First-principles data

lanthanum nickel borocarbide (space group I4/mmm) by r2SCAN → V/N 11.6 A^3/atom
caesium bismuth bromide (space group Cm) by r2SCAN+rVV10 → computed Eg 3.07 eV [expt.: Cs3Bi2Br9 (layered vacancy-ordered perovskite, P-3m1): optical gap 2.46 eV (powder, UV-vis reflectance)]
CdMnCr₄S₈ (space group F-43m) by r2SCAN → mass per unit volume 3.97 g/cm³, formation energy with respect to competing phases 1 meV atom⁻¹, E_coh per atom 4.05 eV/atom
NaCoMoCl₆ (space group P312) by r2SCAN+U → V/N 23.7 A^3/atom
Cs2Co2O5 (space group I213) by r2SCAN+U → maximum on-site magnetic moment 2.75 μ_B, magnetisation μ0M 0.00 T, energy change from FM to the most stable non-FM ordering -431 meV per magnetic atom
Sr₄FeO₅ (space group Cmcm) by r2SCAN+rVV10 → maximum on-site magnetic moment 3.23 μ_B, magnetisation μ0M 0.00 T, energy change from FM to the most stable non-FM ordering -127.4 meV per magnetic atom
TiRuP (space group Pnma) by r2SCAN → elastic shear modulus 110 GPa, elastic modulus 284 GPa
MgAl₂SiN₄ (space group Pmn2₁) by r2SCAN → computed Eg 4.89 eV
KFe₃SiO₇ (space group P3) by r2SCAN → mass per unit volume 3.85 g/cm³, formation energy with respect to competing phases 14 meV atom⁻¹, E_coh per atom 5.36 eV/atom
LiAs₂O₃Cl (space group Cm) by r2SCAN+rVV10 → magnetization M 0.00 μB/atom
Ba₂CdWO₆ (space group R-3) by HSE06 → computed Eg 4.70 eV
CaZrSi (space group P4/nmm) by r2SCAN → magnetization M 0.15 μB/atom
Sc5NiSi4 (space group C2/c) by PBE → ΔHf -0.76 eV/atom
nickelous hydroxide (space group Cm) by r2SCAN+rVV10 → mass per unit volume 4.20 g/cm³, formation energy with respect to competing phases -9 meV atom⁻¹, E_coh per atom 4.19 eV/atom [expt.: Ni(OH)2 (β, P-3m1): density 3.948 g/cm³]
lithium tetrathiophosphate (space group I-42m) by r2SCAN → mass per unit volume 1.91 g/cm³, formation energy with respect to competing phases 10 meV atom⁻¹, E_coh per atom 3.56 eV/atom
K₆TiTe₄ (space group Pmn2₁) by r2SCAN → mass per unit volume 2.93 g/cm³, formation energy with respect to competing phases 88 meV atom⁻¹, E_coh per atom 2.79 eV/atom
Na₂C₆O (space group P-3m1) by r2SCAN+rVV10 (remark: the magnetic order is undecided) → magnetization M 0.01 μB/atom
PrIr₄B₄ (space group P4₂/n) by PBE → V/N 13.2 A^3/atom
Tc₄CH (space group Cmcm) by r2SCAN → elastic shear modulus 145 GPa, elastic modulus 373 GPa
PbFeU₆O₁₆ (space group Imm2) by r2SCAN+U+rVV10 → V/N 13.1 A^3/atom
perovskite CsCaH3 (space group Pm-3m) by r2SCAN → mass per unit volume 3.00 g/cm³, E_coh per atom 2.46 eV/atom
MgPt3O6 (space group Cmmm) by r2SCAN → mass per unit volume 10.46 g/cm³, formation energy with respect to competing phases -42 meV atom⁻¹, E_coh per atom 4.71 eV/atom
orthoferrite samarium ferrite by r2SCAN+U → mass per unit volume 7.22 g/cm³, formation energy with respect to competing phases -29 meV atom⁻¹ [expt.: density 7.26 g/cm³ (orthorhombic)]
nickelic oxide (space group R-3) by r2SCAN+U → ΔHf -0.96 eV/atom [expt.: Ni2O3 (phase not stated): formation enthalpy -489.5 kJ/mol]